Simulation summary

Crystal; Space group; System; Theory; Remark; Result; measured
Ta2MoN3; R32; +1% uniaxial strain along [0001]; AM05; -; density of states within about 0.2 eV of the Fermi level 0.395 states/eV per atom; -
CaPd₂Ga₃; P6/mmm; -; GGA-PBEsol; -; "density of states within about 0.2 eV of the Fermi level 0.482 states/eV per atom; shear modulus (Hill average) 47.16 GPa; Young's modulus (Hill average) 122.8 GPa; elastic constant C11 149.4 GPa; elastic constant C12 63.21 GPa; elastic constant C13 76.24 GPa"; -
CuAg₂SnTe₄; I4̄2m; -; GGA-PBEsol; -; density of states within about 0.2 eV of the Fermi level 0.450 states/eV per atom; -
IrB₂ (iridium diboride); P6₃/mmc; -; r²SCAN; -; "density of states within about 0.2 eV of the Fermi level 0.356 states/eV per atom; Drude plasma energy (mean over directions) 6.061 eV; Drude plasma energy (in the basal plane) 5.129 eV; Drude plasma energy (along c) 7.589 eV; resistivity times mean free path, ρλ (mean over directions) 8.669 10⁻¹⁶ Ω m²; resistivity times mean free path, ρλ (in the basal plane) 12.17 10⁻¹⁶ Ω m²"; -
BaCuZnIn; R3m; -; r²SCAN; -; "density of states within about 0.2 eV of the Fermi level 0.571 states/eV per atom; mean Fermi velocity 4.639 10⁵ m/s"; -
Sc3HfSb2C2; P3m1; -; LAK; -; density of states within about 0.2 eV of the Fermi level 0.469 states/eV per atom; -
CaLiAl; P6̄2m; on the lattice of CaMgAl; HSEsol; doubtful; density of states within about 0.2 eV of the Fermi level 0.804 states/eV per atom; -
Ta₄GeC₂P; P6̄m2; -; rev-vdW-DF2; -; density of states within about 0.2 eV of the Fermi level 0.278 states/eV per atom; -
BaSrMg; Imma; on the lattice of BaCaMg; HSE12s; -; density of states within about 0.2 eV of the Fermi level 1.208 states/eV per atom; -
HfW₃; P4/mmm; -; HSE; -; "density of states within about 0.2 eV of the Fermi level 0.724 states/eV per atom; mean Fermi velocity 6.146 10⁵ m/s"; -
Ru₂PtAl₃; Cmmm; -; GGA-PBEsol; -; "density of states within about 0.2 eV of the Fermi level 0.271 states/eV per atom; shear modulus (Hill average) 122.1 GPa; Young's modulus (Hill average) 308.9 GPa; Drude plasma energy (mean over directions) 5.090 eV; resistivity times mean free path, ρλ (mean over directions) 15.36 10⁻¹⁶ Ω m²; Poisson's ratio (Hill average) 0.264"; -
RhPt₃; Pmmm; -; HSE; -; "density of states within about 0.2 eV of the Fermi level 1.327 states/eV per atom; mean Fermi velocity 3.728 10⁵ m/s"; -
AlZr₆Sn; P6̄m2; -; HSE; -; density of states within about 0.2 eV of the Fermi level 0.450 states/eV per atom; -
Ni₃Sn; P6₃/mmc; +1.6% biaxial strain in the (10-10) plane; vdW-DF-cx; -; density of states within about 0.2 eV of the Fermi level 0.617 states/eV per atom; -
WNb₅; Cmmm; -; HSE; -; density of states within about 0.2 eV of the Fermi level 0.986 states/eV per atom; -
Sr₂ScAlO₆; Fm3̄m; -; WC; -; density of states within about 0.2 eV of the Fermi level 0.795 states/eV per atom; -
Cu₂CdPbS₂Se₂; C2; -; DFT-LDA; -; density of states within about 0.2 eV of the Fermi level 0.248 states/eV per atom; -
AuCu; Pm3̄m; -; r²SCAN; -; density of states within about 0.2 eV of the Fermi level 0.291 states/eV per atom; -
Si5C3; R3m; -1% uniaxial strain along [0001]; GGA-PBEsol; -; "density of states within about 0.2 eV of the Fermi level 0.189 states/eV per atom; energy relative to the unstrained cell 1.365 meV/atom; uniaxial stress, positive in tension -2.810 GPa"; -
ScNiCu; Cmcm; -; BLYP; -; density of states within about 0.2 eV of the Fermi level 0.709 states/eV per atom; -
Zr₃MoPt₂Si₃; Amm2; -; r2SCAN+D3(BJ); -; density of states within about 0.2 eV of the Fermi level 0.223 states/eV per atom; -
CaMn₂P₂; P2₁/m; -; GGA-PBEsol; doubtful; "density of states within about 0.2 eV of the Fermi level 0.757 states/eV per atom; spin polarisation near the Fermi level -17.85 %; largest spin moment on one atom 1.578 μB"; CaMn2P2 (P-3m1): ordered moment = 4.2 μB (single crystal, for Mn, 6 K, single-crystal neutron diffraction)
1T-titanium ditelluride; -; -; r2SCAN+rVV10+SOC; -; "density of states within about 0.2 eV of the Fermi level 0.444 states/eV per atom; mean Fermi velocity 3.822 10⁵ m/s"; -
LiNi₇; Fm3̄m; on the lattice of PtNi7; LDA (VWN); -; "density of states within about 0.2 eV of the Fermi level 1.295 states/eV per atom; spin polarisation near the Fermi level -66.65 %; largest spin moment on one atom 0.581 μB"; -
τ-manganese aluminum; -; -0.5% uniaxial strain along [100]; GGA-PBEsol; -; "density of states within about 0.2 eV of the Fermi level 0.537 states/eV per atom; mean Fermi velocity 4.665 10⁵ m/s; spin polarisation near the Fermi level -38.17 %; largest spin moment on one atom 2.317 μB; energy relative to the unstrained cell 0.203 meV/atom; uniaxial stress, positive in tension -1.072 GPa"; unstrained MnAl (τ, P4/mmm): ordered moment = 1.94 μB (for Mn)
YRhCuSi₂; I4̄m2; on the lattice of YAuCuSi2; DFT-LDA; -; density of states within about 0.2 eV of the Fermi level 0.616 states/eV per atom; -
CaPdAl₆; P4/mmm; -2.4% biaxial strain in the (001) plane, other dimensions held; SG4; -; "density of states within about 0.2 eV of the Fermi level 0.290 states/eV per atom; energy relative to the unstrained cell 12.49 meV/atom; mean in-plane stress, positive in tension -4.562 GPa"; -
Nb₄AuZnC₂; P6̄m2; on the lattice of Nb4AuAlC2; TPSS; -; density of states within about 0.2 eV of the Fermi level 0.524 states/eV per atom; -
Ta₄Ru₃Al; P4/mmm; -; SCAN+rVV10; -; density of states within about 0.2 eV of the Fermi level 0.832 states/eV per atom; -
VTaMoRu; P4mm; -; PBEsol+SOC; -; "density of states within about 0.2 eV of the Fermi level 0.478 states/eV per atom; mean Fermi velocity 3.510 10⁵ m/s"; -
ZrCuZn₂; F4̄3m; -; vdW-DF3-opt1; -; "density of states within about 0.2 eV of the Fermi level 0.346 states/eV per atom; mean Fermi velocity 6.550 10⁵ m/s"; -
Sc₆Al₂O; Fm3̄m; -; HSE03; -; "density of states within about 0.2 eV of the Fermi level 0.880 states/eV per atom; shear modulus (Hill average) 51.45 GPa; Young's modulus (Hill average) 128.0 GPa; elastic constant C11 128.5 GPa; elastic constant C12 60.84 GPa; elastic constant C44 68.17 GPa"; -